[optB88-vdW] ε-FeSi (space group P213), (001) surface, 6.6 Å film (remark: doubtful): electron work function = 4.8 eV
[HSEsol] TaNb3P2N2 (space group Pm): calculated energy gap = 0.0 eV
[HSE06@PBE] perovskite NaMgF3 (space group Pnma), (0 0 1)-oriented surface, d_slab = 5.3 Å: ionization potential = 9.6 eV
[LDA] MgZnO2 (magnesium zinc oxide), (110)-oriented film, roughly 8 Å in thickness, corresponding to a {100} face of the cubic parent: calculated min. direct gap = 2.663 eV
[PBEsol] Na2TaNbO6 (sodium tantalum niobium oxide) (space group R-3): lattice parameter along the a axis = 5.496 Å, unit-cell parameter c = 13.59 Å
[PBE+D3(BJ)] CdI2-type SnSe2: enthalpy of formation = -0.4 eV/atom [experimental value: formation enthalpy -124.7 kJ/mol (298 K)]
[PBE] CsBe2BO3F2 (space group R32), germanium substitutional on boron, 1-in-4 replacement: net spin magnetisation per cell = 1 μ_B
[PBE] CoSbS (space group P213) (remark: doubtful: it includes the strain energy of another functional's geometry): enthalpy of formation = -0.3 eV/atom
[AM05] In5GaAs2P4 (space group P1): electron band mass = 0.04 m0
[MACE-MPA-0 (machine-learned potential)] AlCu2InO4 (space group P-3m1), (11-20) surface, 7.8 Å film: surface energy = 0.7 J/m2
[PW91] TiPdSi2 (titanium palladium silicide) (space group P21/m), (0 1 0)-oriented surface, d_slab = 3.5 Å (remark: doubtful: it includes the strain energy of another functional's geometry): surface energy = 1.4 J/m2
[PET-OMat-S (machine-learned potential)] PtInGa (space group F-43m), (110) surface, 4.4 Å film: surface energy = 0.7 J/m2
[PET-OMat-S (machine-learned potential)] GaAlN2 (gallium aluminum nitride) (space group P3m1), neutral aluminum-site vacancy, 36-atom supercell, elemental reference states: formation enthalpy = 9.2 eV
[LDA] HfZrGe2O8 (space group C2), neutral hafnium antisite on the germanium site (site 2 of 2), 24-atom supercell, elemental reference states (remark: doubtful: it includes the strain energy of another functional's geometry): formation enthalpy = -5.1 eV
[PBE] CrCTe (space group Pmn21), nitrogen substitutional on carbon, with 25% nitrogen: lattice parameter along the a axis = 3.379 Å, cell length b = 4.796 Å, unit-cell parameter c = 5.780 Å, mean dopant-site bond length (CN = 4) = 2.099 Å, lattice volume change on a per-atom basis = 0.531 %
[PET-OMat-S (machine-learned potential)] Fe-Ni compound Fe2Ni (space group I4/mmm): enthalpy of formation = 0.0 eV/atom
[HSE06@PBE] RbNaLi2O2 (rubidium sodium lithium oxide) (space group Pmn21), (1 0 0)-oriented surface, d_slab = 5.2 Å: ionization potential = 3.9 eV
[PBE] Si5Ge3Sn2 (space group R3m), manganese substitutional on silicon (site 2 of 5), with 20% manganese: mean dopant-site bond length (CN = 4) = 2.365 Å, lattice volume change on a per-atom basis = -12.58 %
[r2SCAN] BaFe2S3 (barium iron sulfide) (space group Cmcm): calculated energy gap = 0.0 eV [experimental value: band gap 0.16 eV (Arrhenius fit of resistivity)]
[HSEsol] InAl2P2As (space group P3m1), (11-20)-oriented surface, d_slab = 4.0 Å: conduction band minimum below the vacuum level = 3.5 eV
[PBEsol] vacancy-ordered double perovskite Cs2SnBr6 (space group Fm-3m), (1 1 1)-oriented surface, d_slab = 6.2 Å: conduction band minimum below the vacuum level = 4.5 eV
[PBE] Ga8Al2As3PSb6 (space group P1) (remark: doubtful: the gap is so narrow that the bands may be crossed or inverted): calculated energy gap = 0.1 eV
[PBEsol] Nb-Pt compound NbPt2 (space group Immm) (remark: doubtful: it includes the strain energy of another functional's geometry): enthalpy of formation = -0.7 eV/atom
[r2SCAN] Pd2PtCo3O6 (palladium platinum cobalt oxide) (space group C2/m), (1 0 0)-oriented surface, d_slab = 14.7 Å: mean density of states in a window of roughly ±0.2 eV centred on E_F = 0.281 states/eV per atom